First-principles data

compound; symmetry; case; method; volume per atom [A^3/atom]; experimental value
CsHfReN₄; P6₃; -; r2SCAN+rVV10; 21.1; -
FeCoB₈; P2/m; -; DFT-r2SCAN; 7.2; -
SrB₃C₃ clathrate; -; -; DFT-r2SCAN; 8.3; -
alpha-Hg₂Te₂O₇; -; -; DFT-r2SCAN; 13.7; volume 13.35 Å³/atom (diffraction)
Ru₃Ir; R3̄m; -; DFT-r2SCAN; 13.7; -
RbLuO₂; R3̄m; -; r2SCAN+rVV10; 16.1; volume 15.98 Å³/atom (diffraction)
Ni9Si2As; P-3m1; -; DFT-r2SCAN; 10.7; -
CaBiGe(OH)Se₃; C2/m; -; r2SCAN+rVV10; 21.6; -
NaBaGeTaO6; F-43m; -; DFT-HSE06; 11.9; -
Lu₂₇In₇ZrN₃₅; P3; -; DFT-r2SCAN; 13.8; -
Sc₂Ti₂ON₂; R3̄m; -; DFT-r2SCAN; 11.7; -
Sm₄IrGa₁₂; Im3̄m; -; DFT-r2SCAN; 19.0; -
In3SbSe3; Pnma; -; r2SCAN+rVV10; 27.8; -
Ca₁₅Ir₁₆In₈; Pmm2; treated as non-magnetic; DFT-r2SCAN; 22.4; -
K₃Sc₄Te₈; P6₃/mmc; -; r2SCAN+rVV10; 33.3; -
SrLa₂O₄; P3m1; -; r2SCAN+rVV10; 16.7; -
TlBa₄InTa₂O₁₂; R3̄; -; DFT-r2SCAN; 14.7; -
Hf2TiO6; Pbcn; -; r2SCAN+U; 11.5; -
A-type Y₂O₃; -; -; DFT-r2SCAN; 13.5; Y2O3 (Ia-3): volume 14.87 Å³/atom (diffraction)
MnSc₄Cr₅ReO₂₈; P1; -; r2SCAN+rVV10; 15.6; -
CuScGaO₄; P2/m; -; DFT-r2SCAN; 11.1; -
PaPt2Ga; Pnma; no spin; DFT-r2SCAN; 18.6; -
GeAs₂O₇; P1; -; r2SCAN+rVV10; 12.7; -
Sc₃C₂F; Cmcm; -; DFT-PBEsol; 12.4; -
Ti2Nb4N3Cl5F; Cm; -; r2SCAN+D4; 16.3; -
Li₂Pd₃Be₂; I4/mmm; -; DFT-r2SCAN; 12.7; -
Ba₂₄AgN₈F₂₃; P1; -; r2SCANh; 23.0; -
Au₂AlO₂; R3̄m; -; DFT-r2SCAN; 12.1; -
L12 Ni3Pt; Pm-3m; -; DFT-r2SCAN; 11.9; -
NiTc₂O₈; P3̄m1; -; r2SCAN+U+rVV10; 14.9; -
Sr₄Bi₂O; I4/mmm; -; SCAN; 31.1; -
Sb₂TeSe₂; Pnma; -; r2SCAN+rVV10; 29.4; Sb2TeSe2 (R3m): volume 28.79 Å³/atom (diffraction)